According to HSE, C5H14Cl2N2O3Pt (space group P-1) has a theoretical E_g^dir of 4.07 eV, a theoretical E_g (with SOC) of 3.82 eV and a theoretical minimum direct band gap with spin-orbit coupling of 3.87 eV.
At the HSE level, Ca4As3 (space group #55) shows a theoretical E_g^dir of 1.40 eV and a theoretical E_g (with SOC) of 1.12 eV.
According to HSE, BiLiB2O5 (space group #15) has a theoretical E_g^dir of 4.94 eV, a theoretical E_g (with SOC) of 4.36 eV and a theoretical minimum direct band gap with spin-orbit coupling of 4.49 eV.
In experiments on Li2O2 (P63/mmc), the optical gap is 3.0 eV (powder, 295 K, UV/Vis diffuse reflectance). At the r²SCAN level, Li2O2 (space group Cmce) shows a theoretical E_g^dir of 4.15 eV.
At the HSE level, VK3Te4 (space group #217) shows a theoretical E_g^dir of 1.30 eV, a theoretical E_g (with SOC) of 1.13 eV and a theoretical minimum direct band gap with spin-orbit coupling of 1.13 eV.
At the HSE level, TaAg3F8 (space group #15) shows a theoretical E_g^dir of 4.20 eV, a theoretical E_g (with SOC) of 4.13 eV and a theoretical minimum direct band gap with spin-orbit coupling of 4.13 eV.
At the r2SCAN+rVV10 level, HfCe2Cs2Se6 (space group #12) shows a theoretical E_g^dir of 0.76 eV and a theoretical E_g (with SOC) of 0.72 eV.
As measured, Zn3CdSe4 (alloy, F-43m) has a band gap of 2.46 eV (film, 15 K, photoluminescence). At the HSE level, Zn3CdSe4 (space group #215) shows a theoretical E_g^dir of 2.10 eV, a theoretical E_g (with SOC) of 1.96 eV and a theoretical minimum direct band gap with spin-orbit coupling of 1.96 eV.
At the HSE level, Cu10MgO26P6 (space group #2) shows a theoretical E_g^dir of 3.70 eV.
At the GW (G₀W₀@r2SCAN) level, GaScBa2O5 (space group #74) shows a theoretical E_g^dir of 4.92 eV, a quasiparticle renormalization factor Z at the VBM of 0.76, a quasiparticle renormalization factor Z at the CBM of 0.84, a theoretical E_g (with SOC) of 4.92 eV and a theoretical minimum direct band gap with spin-orbit coupling of 4.92 eV.
According to HSE, Sc2TeSe2 (space group #71) has a theoretical E_g^dir of 2.06 eV, a theoretical E_g (with SOC) of 1.16 eV and a theoretical minimum direct band gap with spin-orbit coupling of 1.94 eV.
According to HSE, Cr3Sr8N8 (space group #12) has a theoretical E_g^dir of 0.54 eV.